Crystal, Space group, Case, Functional, Remark, Result, lab value
PbZnS2, P-6m2, -, PBEsol, -, density 5.481 g/cm³; mean distance to the nearest neighbour 2.661 Å; lattice constant a 4.608 Å; lattice constant c 5.546 Å; mean distance from the Pb site to its 3 nearest neighbours 2.661 Å, -
Hf2Si4TiZr, "Pm, monoclinic", -1.6% biaxial strain in the (010) plane, r²SCAN, -, computed band gap 0.0 eV, -
TiO2 (titanium dioxide), "P42/nmc, tetragonal", on the lattice of HfO2, PBE, -, hole mass (harmonic mean over directions) 1.378 m_e, "unstrained TiO2 (anatase, I41/amd): hole mass = 0.8 m_e (298 K)"
half-Heusler LuNiBi, F-43m, -, PBEsol, -, longitudinal speed of sound in a polycrystal 3.847 km/s; transverse speed of sound in a polycrystal 2.228 km/s; elastic Debye temperature 267.3 K, -
MnSnO3 (manganese metastannate), "R3c, rhombohedral", -, PET-OMat-S (machine-learned potential), -, elastic constant C44 72.24 GPa; Poisson's ratio (Hill average) 0.299; longitudinal speed of sound in a polycrystal 6.402 km/s; transverse speed of sound in a polycrystal 3.425 km/s; elastic Debye temperature 493.3 K, -
tetragonal zirconia, -, -, vdW-DF-cx, -, volume 11 Å³ per atom, volume = 11.13 Å³/atom (diffraction)
ZrTiO4 (zirconium titanate), "Pmma, orthorhombic", -3% biaxial strain in the (001) plane, PBEsol, -, "energy relative to the unstrained cell 19.73 meV/atom; mean in-plane stress, positive in tension -8.048 GPa", -
Sr3Nb2TiO9, P-3m1, -, MACE-MPA-0 (machine-learned potential), -, bulk modulus 170 GPa, -
K2MnPI, Ima2, -, MACE-MPA-0 (machine-learned potential), not the ground state, formation energy -0.6 eV per atom, -
Ge7Si3, "R3m, rhombohedral", -, PET-OMat-S (machine-learned potential), without LO-TO splitting, highest zone-center phonon 453 cm⁻¹, -
GeN2OSi, "Cc, monoclinic", "+2% uniaxial strain along [100], other dimensions held", PBE, -, mean distance to the nearest neighbour 1.713 Å; shortest distance from Ge to its first shell of neighbours 1.791 Å; longest distance from Ge to its first shell of neighbours 1.853 Å, -
NaLiSc2Hf4O12, Pm, -, HSE06, -, computed smallest direct gap 5.806 eV, -
MnCoNi6, P4/mmm, -3% uniaxial strain along [110], PBEsol, -, lattice constant a 3.432 Å; lattice constant c 7.122 Å; density 9.229 g/cm³; mean distance to the nearest neighbour 2.391 Å; shortest distance from Mn to its first shell of neighbours 2.391 Å; longest distance from Mn to its first shell of neighbours 2.500 Å, -
GeO8Si3, "C2/m, monoclinic", -1% uniaxial strain along [001], r²SCAN, -, hole mass (harmonic mean over directions) 1.240 m_e, -
HgSnZn2, "F-43m, cubic", at 2 GPa, PBE, -, computed band gap 0.0 eV, -
CdI2-type titanium ditelluride, -, -, PBE+D3(BJ), -, volume 25 Å³ per atom, volume = 26.76 Å³/atom (diffraction)